At the HSE level, AlZnY [Imm2, No. 44] (with the lattice vectors of YZnGa) shows a calculated energy gap of 0.0 eV.
According to GGA-PBEsol, MgZrCo2 [Fm-3m] (+3% biaxial strain in the (110) plane) has a D(E) averaged from about 0.2 eV below to about 0.2 eV above E$_F$ of 0.443 states/eV per atom, a ⟨v$_F$⟩ of 3.178 10⁵ m/s, an E$_{strained}$ − E$_{unstrained}$ of 18.79 meV/atom and an average in-plane normal stress (+ tensile, − compressive) of 6.763 GPa.
At the r²SCAN level, rutile VO2 [P42/mnm] (spins up-up-down-down) shows a largest on-site spin moment of 0.975 μB and an energy relative to the ferromagnetically initialized solution of 93.27 meV per V atom.
According to AM05, Bi$_2$FeSrO$_6$ [R3, No. 146] (parallel spin configuration) has a net spin moment of 0.4 Bohr magnetons per atom.
At the r²SCAN+D3(BJ) level, In7GaSe4S4 [P3m1] (-1.5% biaxial strain in the (0001) plane) shows an electron band mass of 0.19 mₑ.
According to r²SCAN, Mg3Pb4S3Se4 [R3m] (+1.12% shear strain between [11-20] and [0001]) has an average nearest-neighbour interatomic distance of 2.832 Å, a shortest S–neighbor distance in the first coordination shell of 2.665 Å and a largest S–ligand distance in the first coordination shell of 3.027 Å.
At the LDA level, CoTaGe$_2$ [P4/nmm, No. 129] shows a ΔE$_f$ of -0.3 eV/atom.
In the lab, C6H4BrNO (P21) at ambient pressure shows a volume of 11.84 Å³/atom (100 K, diffraction). At the rVV10 level, C$_6$H$_4$BrNO [P2$_1$, No. 4] (1 GPa) shows a cell volume per atom of 11 Å3/atom.
Measurements on IrMo3 (Pm-3n) find a band gap of 0 eV (a metal, no gap). According to GGA-PBEsol, A15 IrMo$_3$ has a calculated energy gap of 0.0 eV.
At the HISS level, VMg$_2$O$_3$ [C2/m, No. 12] shows a cell volume per atom of 9 Å3/atom.
At the PET-OMAD-S (machine-learned potential) level, CdPb$_4$S$_5$ [I4, No. 79] shows a lowest zone-center optical phonon frequency (negative if imaginary) of 35.90 cm^-1.
At the AM05 level, NbMoCN [P4/mmm, No. 123] shows a calculated energy gap of 0.0 eV.
At the HISS level, Ag2CoGeSe4 [Pmn21] (spins 90° spiral) shows a net spin moment of 0.0 Bohr magnetons per atom.
According to GGA-PBEsol, Sn$_2$InAu$_2$Ag [P$\bar{4}$m2, No. 115] has a density of 10.38 g cm⁻³, an average nearest-neighbour interatomic distance of 2.809 Å, a unit-cell parameter a of 4.599 Å, a unit-cell edge length c of 6.463 Å and a ⟨d⟩ from the Sn site to its 4 NNs of 2.810 Å.
At the SOGGA level, Zn$_7$CdO$_8$ [P3m1, No. 156] ((11$\bar{2}$0) in-plane biaxial strain of +1%) (remark: doubtful: the gap is so narrow that the bands may be crossed or inverted) shows a calculated min. direct gap of 0.120 eV.
At the r²SCAN level, Ni$_4$Re [I4/m, No. 87] shows a ΔE$_f$ of 0.0 eV/atom.
At the r²SCAN level, CaF2-type NiSi$_2$ ((001) in-plane biaxial strain of -0.75%) (remark: without LO-TO splitting) shows a highest Γ-point phonon frequency of 341 cm^-1.
According to PET-OMat-S (machine-learned potential), monoclinic S1 Se2 Te1 Zn4 [Cm, No. 8] (+2.4% strain along [010], no Poisson relaxation) has an E$_{strained}$ − E$_{unstrained}$ of 3.752 meV/atom and an applied uniaxial stress (σ > 0 for tension) of 2.050 GPa.
According to MACE-MPA-0+D3(BJ) (machine-learned potential), Zn$_2$SO$_4$ [P2/c, No. 13] has a cell volume per atom of 14 Å3/atom.
According to HSE, CoIr2Pd3 [R32] (remark: doubtful: the cell isn't fully relaxed) has a cell volume per atom of 14 Å3/atom.
According to r²SCAN+D4, ZnCaAsI [R$\bar{3}$m, No. 166] (+5.4% [1$\bar{1}$00]/[0001] shear strain) has a hole effective mass m$_h$* harmonically averaged over directions of 0.320 mₑ.
At the r²SCAN level, VTaCu$_6$Te$_8$ [P$\bar{4}$m2, No. 115] (+3% biaxial strain in (110), no Poisson relaxation) shows a hole effective mass m$_h$* harmonically averaged over directions of 0.463 mₑ, an E$_{strained}$ − E$_{unstrained}$ of 10.42 meV/atom and an average in-plane normal stress (+ tensile, − compressive) of 2.114 GPa.
According to HSE06+D3(BJ), CaAsS3 [R-3] (on the lattice of CaPS3) has a calculated min. direct gap of 3.115 eV.
At the GGA-PBEsol level, Ni2PtMn [Pmmm] shows a net spin moment of 0.0 Bohr magnetons per atom.